Computed values

Experimentally, the (110) surface of InSb (F-43m) has an ionisation energy of 4.77 eV (single crystal, (110) face, photoelectric threshold).
Task: estimate the PBE+D3 result for the (110) surface of zinc-blende InSb in F-43m (9.4 Å film).
Answer: ionization energy 4.58 eV

Task: estimate the PBE result for orthorhombic Cu2MoTi(010) in Pmn2_1, no. 31 (9.6 Å slab).
Answer: mean distance to the nearest neighbour 2.540 Å, distance between the film's outermost nuclei 7.906 Å and shortest distance between two atoms 2.444 Å

Task: estimate the PET-MAD-S 1.6 (machine-learned potential) result for monoclinic WNbGe2Si2(100) in C2/m, no. 12 (8.1 Å slab).
Answer: surface energy 1.58 J/m2

Task: estimate the PBE result for TaAs in I41md.
Answer: energy of formation -0.54 eV/atom

Q: What does PBE give for cubic Cd3Pd in Pm-3m, no. 221?
A: The mean Fermi velocity is 11.73 10⁵ m/s.

Task: estimate the PBEsol result for rutile GeO2(001) (4.4 Å slab).
Answer: electron affinity 6.48 eV

Task: estimate the PBE result for tetragonal PdPtSi in I-4m2, no. 119.
Answer: bulk modulus 184 GPa

Measurements on GaAu (Pnma) find a = 6.267, b = 3.421, c = 6.397 Å (diffraction, on the paper's own axes).
Task: estimate the PBE result for orthorhombic GaAu in Pnma, no. 62.
Answer: lattice constant a 6.182 Å, lattice constant b 3.716 Å and lattice constant c 6.453 Å

Experimentally, CrSi2 (P6222) has a work function of 3.7 eV.
Q: What does r2SCAN give for the (0001) surface of C40 CrSi2 in P6222 (8.5 Å film) (remark: doubtful)?
A: The work function is 4.21 eV.

Task: estimate the PBE result for Ni replacing Ti in tetragonal Ti2SrBaO6 in I4mm, no. 107 (sublattice concentration 1/6).
Answer: lattice constant a 5.593 Å, lattice constant c 7.995 Å, mean distance from the doped site to its 5 nearest neighbours 1.946 Å and change in volume per atom -2.439 %

Measurements on In2O3 (Ia-3) find an electron affinity of 4.3 eV.
Task: estimate the PBEsol result for monoclinic In2O3(100) in C2/m, no. 12 (17.4 Å slab).
Answer: electron affinity 5.69 eV

Q: What does revPBE give for Sr replacing Ba in tetragonal PtBaSi3 in I4mm, no. 107 (sublattice concentration 1/5) (remark: doubtful: it includes the strain energy of another functional's geometry)?
A: The substitution energy is -0.10 eV.

Task: estimate the WC result for a sheet of TaNbCS2.
Answer: computed band gap 0.00 eV

Q: What does PBE+D3(BJ) give for trigonal GaInSeTe in P3m1, no. 156?
A: The shear modulus (Hill average) is 15.36 GPa, the Young's modulus (Hill average) is 38.57 GPa, the elastic constant C11 is 62.23 GPa, the elastic constant C12 is 16.05 GPa, the elastic constant C13 is 13.28 GPa and the elastic constant C33 is 35.83 GPa.

Task: estimate the HSE06@PBE result for the (110) surface plane of sinoite (Si2N2O) (14.2 Å slab).
Answer: ionization energy 7.67 eV

Task: estimate the PBE result for trigonal AlTaTiC in P-3m1, no. 164.
Answer: density of states within about 0.4 eV of the Fermi level 0.314 states/eV per atom

Task: estimate the PBE result for a (110)-cut slab of CoHfSi (~8 Å thick, indexed on the ordered crystal's axes, outermost Co replaced by Ni).
Answer: computed band gap 0.00 eV

Task: estimate the PBE+D3(BJ) result for Au replacing Cu in hexagonal CuAl in P6_3/mmc, no. 194 (doped with 25% gold).
Answer: density of states within about 0.4 eV of the Fermi level 0.256 states/eV per atom

Q: What does PBE+D4 give for tetragonal NaC(110) in I4_1/acd, no. 142 (12.0 Å slab)?
A: The ionization energy is 4.97 eV.

Task: estimate the revTPSS result for a neutral Se-on-Te antisite (next to 2 Bi and 1 Sc) in a sheet of ScBiSeTe2 (cell size N_atoms = 20) (remark: doubtful).
Answer: electron affinity 4.67 eV

Q: What does MEAM (force field) give for tetragonal Al2NiCo(110) in P4/mmm, no. 123 (8.0 Å slab)?
A: The surface energy is 1.50 J/m2.

Task: estimate the r2SCAN result for B replacing N (site 2 of 2) in orthorhombic Nb4CN3 in Cmmm, no. 65 (doped with 16.7% boron).
Answer: density of states within about 0.4 eV of the Fermi level 0.395 states/eV per atom

Task: estimate the PBE result for orthorhombic Ta3Ge2Si4 in C222, no. 21.
Answer: bulk modulus 173 GPa

Q: What does LDA give for Pt replacing Ru in orthorhombic Ga4CuRu in Pmmm, no. 47 (sublattice concentration 1/4)?
A: The substitution energy is -0.95 eV.